Simulation summary

| formula | space group | system | theory | volume [Å^3/atom] | measured |
|---|---|---|---|---|---|
| cubic SnNi<sub>2</sub>Mo | Fm-3m | - | MACE-MPA-0 (machine-learned potential) | 14.2 | - |
| trigonal ordered HfS<sub>0.5</sub>Se<sub>1.5</sub> | P3m1 | biaxial ε<sub>∥</sub> = -1%, (0001) plane | MACE-MPA-0+D3(BJ) (machine-learned potential) | 22.9 | - |
| Ag2InScO4 | P-3m1 | +1% biaxial strain in the (0001) plane | DFT-PBEsol | 14.3 | - |
| tetragonal PdCo<sub>2</sub>Fe | P4mm | - | DFT-PBE | 12.4 | - |
| Ni2GeSi | P21 | - | r2SCAN+rVV10 | 11.8 | - |
| tetragonal ordered Mg<sub>0.25</sub>Zn<sub>0.75</sub>O | P-4m2 | uniaxial strain ε = +4.5% along [110] | rigid-ion Morse (force field) | 11.8 | - |
| rock-salt TiC | Fm-3m | at 10 GPa | DFT-PBEsol | 9.6 | TiC (Fm-3m) at ambient pressure: volume 10.13 Å³/atom (diffraction) |
| Na2ZrWS4 | P-6m2 | - | PET-OMAD-S (machine-learned potential) | 18.1 | - |
| orthorhombic CaCsBr<sub>2</sub>I | Pmma | - | MACE-MPA-0 (machine-learned potential) | 41.6 | - |
| rhombohedral ordered Mg<sub>0.5</sub>Hg<sub>0.5</sub>Se | R3m | biaxial ε<sub>∥</sub> = -1%, (10-10) plane | DFT (LDA) | 26.5 | - |
| cubic Ga<sub>2</sub>RhLi | Fm-3m | - | DFT-PBEsol | 13.4 | volume 13.55 Å³/atom (diffraction) |
| tetragonal RuSnSr<sub>2</sub>O<sub>6</sub> | I4/m | - | DFT-PBEsol | 12.6 | - |